DFT results

Calculations on trigonal indium gallium arsenide InGaAs2 (P3m1) (on the lattice of InGaSb2) with DFT-PBEsol yield a stiffness matrix element C44 of 21.43 GPa.

Calculations on PbRu2SnO6 (P4/mmm) with PET-OMat-S (machine-learned potential) yield a stiffness matrix element C44 of 47.84 GPa.

With DFT (r2SCAN), we obtain for cubic hafnium dioxide (Fm-3m) a stiffness matrix element C44 of 76.27 GPa, a VRH Poisson's ratio of 0.304, a vL (polycrystal) of 6.374 km s⁻¹, a transverse wave speed cT in a polycrystalline solid of 3.381 km s⁻¹ and a θD from the mean sound velocity of 511.9 K. In experiments on HfO2 (P21/c), the Debye temperature is 484 K (polycrystal, from elastic constants, from sonic-resonance elastic moduli). In experiments on HfO2 (phase not stated), the Poisson's ratio is 0.2.

Calculations on tetragonal indium aluminum phosphide In3AlP4 (P-4m2) with PET-OMAD-S+D3(BJ) (machine-learned potential) yield a stiffness matrix element C44 of 43.77 GPa, a VRH Poisson's ratio of 0.309, a hardness (Vickers, empirical estimate) of 4.892 GPa, a vL (polycrystal) of 5.163 km s⁻¹, a transverse wave speed cT in a polycrystalline solid of 2.715 km s⁻¹ and a θD from the mean sound velocity of 316.1 K.

With PET-OMat-S (machine-learned potential), we obtain for rhombohedral intermetallic Y4AgHg2In (R-3m) a stiffness matrix element C44 of 19.80 GPa, a VRH Poisson's ratio of 0.340, a vL (polycrystal) of 3.313 km s⁻¹, a transverse wave speed cT in a polycrystalline solid of 1.629 km s⁻¹ and a θD from the mean sound velocity of 184.6 K.

Calculations on trigonal hafnium titanium sulfide HfTiS4 (P-3m1) with PBE+D3(BJ) yield a stiffness matrix element C44 of 15.23 GPa and a VRH Poisson's ratio of 0.196.

Calculations on CuPt-ordered Ga2PAs with PET-OMat-S (machine-learned potential) yield a stiffness matrix element C44 of 37.96 GPa, a VRH Poisson's ratio of 0.234, a hardness (Vickers, empirical estimate) of 6.428 GPa, a vL (polycrystal) of 5.178 km s⁻¹, a transverse wave speed cT in a polycrystalline solid of 3.053 km s⁻¹ and a θD from the mean sound velocity of 357.8 K.

With MACE-MPA-0 (machine-learned potential), we obtain for anti-NiAs-type niobium(III) nitride a stiffness matrix element C44 of 182.5 GPa, a VRH Poisson's ratio of 0.277, a vL (polycrystal) of 8.552 km s⁻¹, a transverse wave speed cT in a polycrystalline solid of 4.752 km s⁻¹ and a θD from the mean sound velocity of 711.3 K. Experiment gives NbN (hexagonal epsilon-NbN, P63/mmc) a Poisson's ratio of 0.272 (ceramic, 300 K, ultrasonic interferometry), a longitudinal speed of sound of 8.77 km/s (ceramic, 300 K, ultrasonic interferometry) and a transverse speed of sound of 4.91 km/s (ceramic, 300 K, ultrasonic interferometry). Experiment gives NbN (phase not stated) a Debye temperature of 309 K.

Calculations on cubic intermetallic Al2Ru (Fm-3m) with r2SCAN+rVV10 yield a stiffness matrix element C44 of 44.35 GPa, a VRH Poisson's ratio of 0.353, a vL (polycrystal) of 6.148 km s⁻¹, a transverse wave speed cT in a polycrystalline solid of 2.928 km s⁻¹ and a θD from the mean sound velocity of 386.3 K. Measurements on Al2Ru (orthorhombic TiSi2 type, Fddd) find a Debye temperature of 520 K (ceramic, from elastic constants, ultrasonic pulse echo).

Calculations on trigonal SiSSe (P3m1) (on the lattice of GeSSe) with PET-OMat-S+D3(BJ) (machine-learned potential) yield a stiffness matrix element C44 of 4.52 GPa.

With DFT-PBE, we obtain for rhombohedral indium gallium nitride In3Ga2N5 (R3m) a stiffness matrix element C44 of 53.66 GPa.

Calculations on hexagonal aluminum monophosphide (P6_3mc) (on the lattice of AlAs) with MACE-MPA-0 (machine-learned potential) yield a stiffness matrix element C44 of 37.77 GPa.

With GFN1-xTB (tight binding), we obtain for tetragonal In3PAs2 (I-4m2) a stiffness matrix element C44 of 21.50 GPa, a VRH Poisson's ratio of 0.366, a hardness (Vickers, empirical estimate) of 2.547 GPa, a vL (polycrystal) of 3.887 km s⁻¹, a transverse wave speed cT in a polycrystalline solid of 1.787 km s⁻¹ and a θD from the mean sound velocity of 198.6 K.

With MACE-MPA-0 (machine-learned potential), we obtain for tetragonal Cd4GeSiO8 (I-4) a stiffness matrix element C44 of 34.22 GPa, a VRH Poisson's ratio of 0.414, a vL (polycrystal) of 4.401 km s⁻¹, a transverse wave speed cT in a polycrystalline solid of 1.685 km s⁻¹ and a θD from the mean sound velocity of 232.2 K.

Calculations on rhombohedral CaMgPI (R3m) with MACE-MPA-0+D3(BJ) (machine-learned potential) yield a stiffness matrix element C44 of 14.49 GPa.

Calculations on rhombohedral Al2TeSe (R3m) with PET-OMat-S+D3(BJ) (machine-learned potential) yield a stiffness matrix element C44 of 8.35 GPa and a VRH Poisson's ratio of 0.248.

With DFT-PBEsol, we obtain for Co4Mn3Al (Im-3m) a stiffness matrix element C44 of 163.7 GPa and a maximum site-projected spin moment of 2.563 μ_B.

With DFT-PBEsol, we obtain for cubic palladium (Fm-3m) a stiffness matrix element C44 of 79.06 GPa, a VRH Poisson's ratio of 0.378, a vL (polycrystal) of 4.787 km s⁻¹, a transverse wave speed cT in a polycrystalline solid of 2.120 km s⁻¹ and a θD from the mean sound velocity of 291.6 K. When Pd (Fm-3m) is measured, the C44 is 71.73 GPa (fcc, single crystal, 300 K, adiabatic), the Poisson's ratio is 0.39 (fcc), the longitudinal speed of sound is 4.68 km/s (polycrystal), the transverse speed of sound is 1.958 km/s (298 K, quasi-isotropic) and the Debye temperature is 275 K (fcc, 298 K, calorimetric).

With PET-OMat-S (machine-learned potential), we obtain for trigonal tin silicide Sn3Si5 (P3m1) a stiffness matrix element C44 of 26.77 GPa.

With DFT-PBEsol, we obtain for trigonal In2GaP2As (P3m1) a stiffness matrix element C44 of 29.31 GPa, a VRH Poisson's ratio of 0.283, a hardness (Vickers, empirical estimate) of 5.037 GPa, a vL (polycrystal) of 4.731 km s⁻¹, a transverse wave speed cT in a polycrystalline solid of 2.602 km s⁻¹ and a θD from the mean sound velocity of 297.3 K.

Calculations on trigonal V6CN2 (P312) with SevenNet-0 (machine-learned potential) yield a stiffness matrix element C44 of 89.34 GPa, a VRH Poisson's ratio of 0.358, a vL (polycrystal) of 7.431 km s⁻¹, a transverse wave speed cT in a polycrystalline solid of 3.492 km s⁻¹ and a θD from the mean sound velocity of 532.3 K.

Calculations on InC (Fm-3m) with DFT-PBEsol yield a stiffness matrix element C44 of 56.44 GPa, a VRH Poisson's ratio of 0.304, a vL (polycrystal) of 5.399 km s⁻¹, a transverse wave speed cT in a polycrystalline solid of 2.864 km s⁻¹ and a θD from the mean sound velocity of 399.9 K.

Calculations on tetragonal yttrium gallium nitride YGaN2 (P4/mmm) with DFT (r2SCAN) yield a stiffness matrix element C44 of 118.5 GPa, a VRH Poisson's ratio of 0.226, a vL (polycrystal) of 7.235 km s⁻¹, a transverse wave speed cT in a polycrystalline solid of 4.304 km s⁻¹ and a θD from the mean sound velocity of 609.7 K.

Calculations on hexagonal barium gallium nitride Ba6GaN5 (P6_3/mcm) with DFT-PBE yield a stiffness matrix element C44 of 5.35 GPa and a VRH Poisson's ratio of 0.383.

Calculations on trigonal MgHg5Se3Te3 (P3m1) (on the lattice of MgCd5Se3Te3) with PET-OMat-S (machine-learned potential) yield a stiffness matrix element C44 of 10.37 GPa, a VRH Poisson's ratio of 0.361, a vL (polycrystal) of 2.857 km s⁻¹, a transverse wave speed cT in a polycrystalline solid of 1.333 km s⁻¹ and a θD from the mean sound velocity of 139.9 K.

With rVV10, we obtain for InGaSe2 (P63mc) a stiffness matrix element C44 of 7.94 GPa and a VRH Poisson's ratio of 0.284.

Calculations on tetragonal cadmium mercury selenide CdHgSe2 (P-4m2) with CHGNet 0.3.0 (machine-learned potential) yield a stiffness matrix element C44 of 2.55 GPa, a VRH Poisson's ratio of 0.452, a vL (polycrystal) of 2.712 km s⁻¹, a transverse wave speed cT in a polycrystalline solid of 0.800 km s⁻¹ and a θD from the mean sound velocity of 87.08 K.

Calculations on simple cubic Ge (Pm-3m) with DFT (r2SCAN) yield a stiffness matrix element C44 of 17.08 GPa.

With DFT (r2SCAN), we obtain for L12 YPd3 (Pm-3m) a stiffness matrix element C44 of 72.78 GPa, a VRH Poisson's ratio of 0.313, a vL (polycrystal) of 4.708 km s⁻¹, a transverse wave speed cT in a polycrystalline solid of 2.456 km s⁻¹ and a θD from the mean sound velocity of 316.8 K. As measured, YPd3 (Pm-3m) has a Debye temperature of 312 K (polycrystal, calorimetric, low-temperature specific heat).

Calculations on rhombohedral indium gallium antimonide InGaSb2 (R-3m) with PET-MAD-S 1.6 (machine-learned potential) yield a stiffness matrix element C44 of 40.93 GPa, a VRH Poisson's ratio of 0.312, a vL (polycrystal) of 3.490 km s⁻¹, a transverse wave speed cT in a polycrystalline solid of 1.823 km s⁻¹ and a θD from the mean sound velocity of 205.6 K.

Calculations on tetragonal SnSi4C5 (I-4m2) with MACE-MPA-0+D3(BJ) (machine-learned potential) yield a stiffness matrix element C44 of 164.2 GPa.

With DFT (r2SCAN), we obtain for cubic cupric telluride (F-43m) a stiffness matrix element C44 of 13.67 GPa, a VRH Poisson's ratio of 0.437, a vL (polycrystal) of 3.390 km s⁻¹, a transverse wave speed cT in a polycrystalline solid of 1.135 km s⁻¹ and a θD from the mean sound velocity of 131.6 K.